Simulation summary

| Compound | Space group | Functional | V/N [Å³/atom] | expt. |
|---|---|---|---|---|
| W2ReS6 | Cm | rev-vdW-DF2 | 17.7 | - |
| Sn2SSe3 | P2/m | PBE+D3(BJ) | 24.9 | - |
| Li4TaBiNb2O12 | C2 | DFT-PBEsol | 12.5 | - |
| alpha-cristobalite SiO2 | - | DFT (LDA) | 13.8 | volume = 14.11 Å³/atom (10 K, diffraction) |
| HgCd5Se3Te3 | Cm | PET-OMat-S+D3(BJ) (machine-learned potential) | 31.8 | - |
| gallium aluminum nitride GaAlN2 | P3m1 | DFT (LDA) | 10.7 | - |
| barium silver hafnium oxide BaAg2HfO4 | C2/m | DFT-PBEsol | 17.5 | - |
| L11 PtCo | - | MEAM (force field) | 13.6 | PtCo (P4/mmm): volume = 13.34 Å³/atom (diffraction) |